Within r2SCAN+rVV10, tetragonal MnFePd3Ni3 (space group P4mm, tetragonal) (biaxial ε_∥ = -0.5%, (001) plane) is found to have an average DOS within approximately ±0.2 eV of the Fermi level of 0.507 states/eV per atom, a spin polarization near E_F of -43.23 % and a highest spin moment of any atom of 3.942 Bohr magnetons.
hexagonal AlTaSe4 (space group P-6m2, hexagonal) (pressure: 1.5 GPa) was studied in PBE+D3(BJ), where its average DOS within approximately ±0.4 eV of the Fermi level equals 0.666 states/eV per atom.
Within PW91, cubic GaAs is found to have a mean atomic volume of 24.2 Å3/atom. Experiment gives it a volume of 22.59 Å³/atom (diffraction).
Within revTPSS, monoclinic YSc2Al3N6 (space group Cm, monoclinic) is found to have a theoretical bandgap of 2.61 eV.
Within GGA-PBEsol, MgZnSn2O6 (space group R3) is found to have a bulk elastic modulus of 156 GPa.
tetragonal GeWO5 (space group I4mm, tetragonal) (pressure: 20 GPa) was studied in r2SCAN+SOC, where its mean atomic volume equals 14.1 Å3/atom.
Within PBE+D3(BJ), hexagonal ordered Sn0.5Si0.5C (space group P6_3mc, hexagonal) (remark: without LO-TO splitting) is found to have a highest phonon wavenumber at q = 0 (without LO–TO splitting) of 878 cm^-1.
Within MACE-MPA-0 (machine-learned potential), monoclinic TaCu (space group C2/m, monoclinic) is found to have a G_H of 38.48 GPa and a Young's modulus (Voigt–Reuss–Hill average) of 107.2 GPa.
A sheet of CoCl2 (+4% uniaxial strain along a shortest lattice vector, other dimensions held) was studied in GGA-PBE, where its IP equals 6.36 eV.
Within DFT-LDA, hexagonal SiO2 (space group P6_322, hexagonal) (biaxial ε_∥ = -1.2%, (10-10) plane) is found to have a theoretical bandgap of 6.31 eV. Experiment gives unstrained SiO2 (amorphous, fused silica) a band gap of 9.0 eV (298 K).
Within r²SCAN, trigonal BaBVO5 (space group P3_221, trigonal) is found to have a highest spin moment of any atom of 0.000 Bohr magnetons.
Ga8As7P (space group P3m1) was studied in r²SCAN (remark: without LO-TO splitting), where its highest phonon wavenumber at q = 0 (without LO–TO splitting) equals 367 cm^-1.
cubic SnO2 (space group Pa-3, cubic) was studied in GW (G0W0@PBE), where its theoretical minimum direct band gap equals 1.237 eV. Experimentally, SnO2 (rutile, P42/mnm) has a band gap of 3.5 eV.
Within MACE-MPA-0 (machine-learned potential), orthorhombic Ag5CuSn2 (space group Pmm2, orthorhombic) (biaxial ε_∥ = +1.5%, (001) plane) is found to have a mean atomic volume of 18.9 Å3/atom.
Ta2S5 (space group Cmmm) was studied in GGA-PBE, where its theoretical bandgap equals 0.00 eV.
Within GGA-PBEsol, orthorhombic LiGaAsCl (space group I2_12_12_1, orthorhombic) (biaxial ε_∥ = +2%, (010) plane) is found to have a mean atomic volume of 22.7 Å3/atom.
Within GGA-PBEsol, monoclinic CaVAsO6 (space group Cm, monoclinic) (biaxial ε_∥ = +0.5%, (001) plane) is found to have a mean atomic volume of 14.6 Å3/atom.
Within GGA-PBEsol, T-La2CuO4 (space group I4/mmm, tetragonal) (biaxial ε_∥ = +2.4%, (110) plane) is found to have an average DOS within approximately ±0.2 eV of the Fermi level of 0.144 states/eV per atom, a strain energy of 10.44 meV/atom and an average in-plane normal stress (+ tensile, − compressive) of 5.342 GPa.
cubic ScF3 (space group Pm-3m, cubic) was studied in GGA-PBE, where its G_H equals 41.06 GPa, its Young's modulus (Voigt–Reuss–Hill average) equals 106.9 GPa, its elastic stiffness constant C11 equals 232.9 GPa, its elastic stiffness constant C12 equals 18.15 GPa and its elastic stiffness constant C44 equals 18.71 GPa.
Within HSE06@PBE, tetragonal KTaF6 (space group P4_2/mcm, tetragonal) is found to have a theoretical bandgap of 8.96 eV.
cubic AgCu2Al (space group F-43m, cubic) (pressure: 3 GPa) was studied in PET-OMAD-S (machine-learned potential), where its mean atomic volume equals 13.2 Å3/atom.
A sheet of GeSe (on the lattice of GeS) was studied in HSE06@PBE, where its theoretical bandgap equals 0.96 eV.
rhombohedral perovskite RbGeI3 (biaxial ε_∥ = +1.5%, (10-10) plane) was studied in GGA-PBEsol (remark: doubtful: the k-mesh, or the interpolation on it, may be too coarse), where its theoretical minimum direct band gap equals 0.416 eV.
A sheet of WSeTe was studied in TPSS (remark: doubtful), where its electron affinity χ equals 3.90 eV.
zinc-blende InSb (uniaxial strain ε = -2% along [001]) was studied in optB88-vdW, where its mean atomic volume equals 36.6 Å3/atom. In experiments on unstrained InSb (F-43m), the volume is 33.85 Å³/atom (diffraction).
Within GGA-PBE, fluorite-type PtAl2 (space group Fm-3m) is found to have a bulk elastic modulus of 125 GPa.
Within GGA-PBE, rhombohedral ordered In0.5Ga0.5Sb0.5As0.5 (space group R3m, rhombohedral) is found to have an average DOS within approximately ±0.2 eV of the Fermi level of 0.069 states/eV per atom.
Within DFT-LDA, nitratine (NaNO3) is found to have a mean high-frequency relative permittivity of 2.262, an orientationally averaged refractive index in the long-wavelength limit of 1.504 and a birefringence n_∥ − n_⊥ relative to the optic axis of -0.227. In the lab, it shows a refractive index of 1.5 (nitratine, at 589 nm, mean refractive index) and a size of the birefringence of 0.251 (nitratite, at 589 nm, uniaxial negative).
NaLi2F3 (space group Immm) was studied in SevenNet-l3i5 (machine-learned potential) (remark: without LO-TO splitting), where its highest phonon wavenumber at q = 0 (without LO–TO splitting) equals 420 cm^-1.
rhombohedral GaScO3 (space group R-3c, rhombohedral) (at the lattice parameters of InScO3) was studied in GGA-PBE, where its theoretical minimum direct band gap equals 2.375 eV.
CdZn2In2O6 (space group R3m) was studied in GGA-PBE (remark: doubtful: it includes the strain energy of another functional's geometry), where its ΔH_f equals -1.32 eV/atom.
A two-dimensional crystal of InTe (biaxial strain ε_∥ = -2%) was studied in DFT-LDA, where its strain energy equals 6.479 meV/atom and its mean in-plane stress (σ_xx + σ_yy)/2 (negative in compression) equals -1.384 N/m.